First-principles data

1. TiNbNi2Zn2 (P-3m1), uniaxial strain ε = -2% along [1-100]: PET-OMat-S (machine-learned potential) (remark: without LO-TO splitting) maximum zone-center phonon frequency (no LO-TO splitting) 312 cm^-1
2. IF3 (Cmc21): rVV10 lowest ω_opt(Γ) (< 0 if imaginary) 24.04 cm^-1
3. Sc3Si (Pm-3m): DFT (PBEsol) volume per atom 19.2 Å^3/atom
4. ZnSiN2 (R3m), on the lattice of ZnGeN2: DFT (r2SCAN) (remark: doubtful) average high-frequency dielectric constant 5.769, directionally averaged long-wavelength refractive index 2.402; vs experimental value: ZnSiN2 (Pna21): refractive index 2.205 (film, at 676.4 nm, along c, TE max guided mode, assumed to be n_z)
5. MgO (R3m): hybrid DFT (HSE06) enthalpy of formation -2.70 eV/atom; vs experimental value: MgO (NaCl type, Fm-3m): formation enthalpy -601.7 kJ/mol (298 K)
6. InGa2P3 (C2221): DFT (PBEsol) (remark: without LO-TO splitting) maximum zone-center phonon frequency (no LO-TO splitting) 374 cm^-1
7. ordered In0.4Al0.6As0.8Sb0.2 (R3m): DFT (PBEsol) (remark: doubtful: the gap is so narrow that the bands may be inverted) hole effective mass m_h* harmonically averaged over directions 0.121 m_0
8. tetradymite (Bi2Te2S) (R-3m), [11-20] axis strained by -3%, remaining dimensions unchanged: rVV10 lowest ω_opt(Γ) (< 0 if imaginary) 35.72 cm^-1
9. ScVF6 (Fm-3m): DFT (r2SCAN) spin polarization near the Fermi level 100 %, maximum local spin moment 1.650 μB
10. cubic BAs, uniaxial strain ε = -1.5% along [001]: GFN1-xTB (tight binding) volume per atom 13.0 Å^3/atom; vs experimental value: unstrained BAs (F-43m): volume 13.63 Å³/atom (diffraction)
11. SrCd2F6 (P-31m): optB88-vdW electron effective mass 0.55 m_0
12. Fe4Ir (I4/m), uniaxial strain ε = +3% along [110]: DFT (r2SCAN) mean density of states in a window of roughly ±0.2 eV centred on E_F 0.493 states/eV per atom, spin polarization near the Fermi level -19.96 %, maximum local spin moment 2.964 μB, strain energy E_s 5.508 meV atom⁻¹, uniaxial stress (tension positive) 4.617 GPa